DFT results

Task: estimate the PBEsol result for Nb1 S8 Ti2 V1 in Pmmm.
Answer: atomic volume 18.7 Å³ per atom

Q: What does PBE give for Ge2 Si3 Sn1 in P3m1?
A: The atomic volume is 23.9 Å³ per atom.

Task: estimate the PBE result for Fe3GaC in Pm-3m.
Answer: atomic volume 10.6 Å³ per atom

Q: What does SevenNet-0 (machine-learned potential) give for Pb2Au3Sb3O8 in R32?
A: The atomic volume is 16.3 Å³ per atom.

Q: What does MACE-MPA-0 (machine-learned potential) give for Br12 Cd1 Cs4 Pb3 in Im-3m?
A: The atomic volume is 41.6 Å³ per atom.

Measurements on MgTe (P63mc) find a volume of 33.00 Å³/atom (diffraction).
Q: What does PBEsol give for NaCl-type magnesium telluride?
A: The atomic volume is 25.8 Å³ per atom.

Q: What does r2SCAN give for WMo in Cmme?
A: The atomic volume is 15.8 Å³ per atom.

In the lab, TiC (Fm-3m) shows a volume of 10.13 Å³/atom (diffraction).
Task: estimate the optB86b-vdW result for rock salt titanium(IV) carbide in Fm-3m.
Answer: atomic volume 10.1 Å³ per atom

Experiment gives Al1 O2 Tl1 (R-3m) a volume of 14.90 Å³/atom (diffraction).
Q: What does PET-OMAD-S (machine-learned potential) give for Al1 O2 Tl1 in Fd-3m?
A: The atomic volume is 16.0 Å³ per atom.

Task: estimate the MACE-MPA-0 (machine-learned potential) result for Pd1 Ti1 Zn2 in P4/mmm (+1.6% (100) biaxial strain).
Answer: atomic volume 15.2 Å³ per atom

Task: estimate the MACE-MPA-0 (machine-learned potential) result for Hg2PBr in P3m1.
Answer: atomic volume 27.3 Å³ per atom

Task: estimate the PBE result for Cd1 In4 Mg1 O8 in F-43m.
Answer: atomic volume 13.9 Å³ per atom